Simulation summary

HSE06 run on NiHfN2 (space group I41/amd) (remark: not the ground state; doubtful) finished: volume = 10 Å³/atom
r2SCAN+D3(BJ)-ATM run on NOClF4 (space group I4cm), at 3 GPa finished: volume = 13 Å³/atom
r2SCAN run on Zn4Bi2IBr (space group I-4) finished: volume = 31 Å³/atom
PBEsol run on Hf2VIn (space group P4/mmm) finished: volume = 19 Å³/atom
r2SCAN run on Al2NP (space group Pmn2_1, no. 31), (001) in-plane biaxial strain of -1.5% finished: volume = 14 Å³/atom
vdW-DF-C09 run on Cd6SSe4Te (space group P3m1) finished: volume = 28 Å³/atom
HSE06 run on Ta5V (space group P4/mmm), +3% uniaxial strain along [110] finished: volume = 18 Å³/atom
r2SCAN+SOC run on Cu4SiP (space group R-3m, no. 166) finished: volume = 14 Å³/atom
r2SCAN run on Li2CuPS4 (space group I-4) finished: volume = 19 Å³/atom
PBEsol run on intermetallic IrNiSn4 (space group P4/mmm, no. 123) finished: volume = 21 Å³/atom
MS0 run on intermetallic BaAgIn2 (space group R3m, no. 160) finished: volume = 31 Å³/atom
r2SCAN+rVV10 run on intermetallic ScTiFe4 (space group F-43m, no. 216) (remark: doubtful) finished: volume = 14 Å³/atom
optPBE-vdW run on intermetallic RhPt5 (space group C2/m, no. 12), +1.2% axial strain in the [100] direction finished: volume = 16 Å³/atom
r2SCAN-L run on Y2PTe (space group R-3m, no. 166) finished: volume = 26 Å³/atom
PET-MAD-S 1.6 (machine-learned potential) run on Ba2N2Br (space group C2/c, no. 15) finished: volume = 25 Å³/atom
PBEsol+D3(BJ)-ATM run on MgB2GeN4 (space group I-42m) finished: volume = 8 Å³/atom
AM05 run on CdInSbS (space group R3m, no. 160) finished: volume = 30 Å³/atom
r2SCAN+rVV10 run on CaHN (space group Ama2, no. 40) finished: volume = 11 Å³/atom
HSE06 run on intermetallic LiZnSn (space group F-43m, no. 216) finished: volume = 20 Å³/atom
PBEsol run on VAu (space group P4/mmm) finished: volume = 15 Å³/atom
r2SCAN+rVV10 run on intermetallic Ta2Mn (space group I4/mmm, no. 139) finished: volume = 15 Å³/atom
HSE06 run on Cu3Au-type Pd3Sn, (111) in-plane biaxial strain of -1.5% finished: volume = 16 Å³/atom; vs observed: unstrained Pd3Sn (Pm-3m): volume = 15.61 Å³/atom (diffraction)
MACE-MPA-0 (machine-learned potential) run on LiZrSe2 (space group P-3m1), +0.75% uniaxial strain along [0001] finished: volume = 20 Å³/atom
SCAN run on intermetallic MgIrCu2 (space group P4/mmm, no. 123) finished: volume = 13 Å³/atom